DFT results

We ran DFT (PBEsol) on monoclinic ZnCd₄Se₃S₂ in C2 and found that its hole mass (harmonic mean over directions) is 0.204 m_e and its energy of mixing from Cd4ZnS5 and Cd4ZnSe5 in the I-4 structure is 3.190 meV/atom.
We ran DD-RSH-CAM on the neutral point defect V(Si) (4-fold site) in rhombohedral Ta₂RuNiSi₂ (tantalum ruthenium nickel silicide) in R3m (24-atom cell) and found that its calculated gap between filled and empty levels is 0.032 eV.
When the point defect W(Sn) in A15 SnMo₃ (1 in 8) is calculated with r2SCAN meta-GGA, the lattice constant a is 5.089 Å, the mean distance from the doped site to its 12 nearest neighbours is 2.804 Å and the change in volume per atom is -0.264 %.
When orthorhombic SrInGaO₄ (strontium indium gallium oxide) in Imma is calculated with DFT (PBEsol), the bulk modulus is 132 GPa.
When orthorhombic TaSe₂ (tantalum selenide) in Cmce is calculated with r2SCAN+D3(BJ), the volume is 22.2 Å³/atom. In the lab, TaSe2 (P63/mmc) shows a volume of 21.58 Å³/atom (diffraction).
We ran SOGGA on Au substituting for Hg (site 1 of 3) in BeHg5Te6 in Cm (1 in 15) and found that its substitution energy is 0.63 eV.
When trigonal WMoCrC₃ (tungsten molybdenum chromium carbide) in P3m1 is calculated with r2SCAN+rVV10, the density of states within about 0.2 eV of the Fermi level is 0.210 states/eV per atom.
We ran DFT (PBEsol) on the (100) surface of tetragonal CaScPt₂Al intermetallic in I4̄m2 (6.2 Å film) and found that its density of states within about 0.2 eV of the Fermi level is 0.544 states/eV per atom.